Computed values

Task: estimate the r2SCAN result for RaNbO3 (P63/mmc).
Answer: V/N 15.1 Å³/atom

Q: What does r2SCAN give for monoclinic ZnAs₂?
A: The V/N is 23.2 Å³/atom.
When it is measured, the volume is 23.29 Å³/atom (diffraction).

Q: What does r2SCAN give for Ti4Sb2O (I4/mmm)?
A: The V/N is 17.3 Å³/atom.

Task: estimate the r2SCAN+rVV10 result for cubic InTe₃ (Im3̄m).
Answer: V/N 30.9 Å³/atom

Q: What does r2SCAN+rVV10 give for orthorhombic MgAl₃NOF₁₂ (Pmm2)?
A: The V/N is 11.4 Å³/atom.

Task: estimate the r2SCAN+rVV10 result for Hg4Ga2Te6IBr (Cm).
Answer: V/N 33.6 Å³/atom

Task: estimate the r2SCAN+rVV10 result for orthorhombic WO₃ (Pnma).
Answer: V/N 12.2 Å³/atom
As measured, WO3 (P21/c) has a volume of 13.22 Å³/atom (diffraction).

Task: estimate the r2SCAN result for NaAgIn2Se2S2 (R-3m).
Answer: V/N 21.9 Å³/atom

Task: estimate the r2SCAN result for trigonal InGaMoO₆ (P321).
Answer: V/N 11.2 Å³/atom

Q: What does r2SCAN give for Mg3InB5 (P-3m1)?
A: The V/N is 11.8 Å³/atom.

Task: estimate the rev-vdW-DF2 result for rhombohedral InAs₂Se₂ (R3̄m).
Answer: V/N 23.1 Å³/atom

Q: What does r2SCAN give for Zr2BeB3 (P6/mmm)?
A: The V/N is 11.0 Å³/atom.

Task: estimate the r2SCAN result for Heusler Co₂FeGa.
Answer: V/N 11.4 Å³/atom
Experiment gives Co2FeGa (Fm-3m) a volume of 11.80 Å³/atom (diffraction).

Task: estimate the PBEsol result for hexagonal LiWN₂ (P6₃/mmc).
Answer: V/N 9.5 Å³/atom

Task: estimate the r2SCAN result for hexagonal Ba₁₀Ge₇O₃ (P6̄m2).
Answer: V/N 30.9 Å³/atom

Q: What does r2SCAN give for Si3As4 (P21/m)?
A: The V/N is 34.0 Å³/atom.

Task: estimate the r2SCAN result for rhombohedral Sc₂GaS₄ (R3̄m).
Answer: V/N 24.8 Å³/atom

Q: What does r2SCAN give for ZrSe (P63/mmc)?
A: The V/N is 20.4 Å³/atom.

Task: estimate the r2SCAN result for monoclinic LaAcBe₂O₅ (Cc).
Answer: V/N 11.9 Å³/atom

Q: What does r2SCAN give for BeSc4SiS3 (P3m1)?
A: The V/N is 16.8 Å³/atom.

Q: What does r2SCAN give for tetragonal TiNb₄MoGa₂ (P4̄m2)?
A: The V/N is 16.6 Å³/atom.

Task: estimate the r2SCAN+U result for monoclinic Fe₂WO₅ (Cc).
Answer: V/N 11.5 Å³/atom

Task: estimate the r2SCAN result for rhombohedral ordered Cd₀.₂Zn₀.₈S (R3m).
Answer: V/N 20.6 Å³/atom

Q: What does r2SCAN give for hexagonal Ni₃InGeSi (P6̄m2)?
A: The V/N is 14.2 Å³/atom.